{"compound": "PrVO4", "space_group": "I41/amd", "experiment": "band gap 3.06 eV (optical absorption)", "method": "DFT (r2SCAN)", "remark": "4f levels left out", "calculated direct gap Eg^dir [eV]": 3.39}
{"compound": "zinc beryllium telluride (ZnBeTe₂)", "space_group": "#122", "method": "an optimally tuned hybrid with spin-orbit coupling", "calculated band gap [eV]": 2.87}
{"compound": "Al₄S₂Se₃", "space_group": "#12", "method": "r2SCAN+rVV10", "total magnetic moment per atom [μ_B/atom]": 0.00}
{"compound": "Y-Ti-Al compound Y₂TiAl₃", "space_group": "#166", "method": "DFT (r2SCAN)", "shear modulus [GPa]": 63, "modulus of elasticity [GPa]": 151}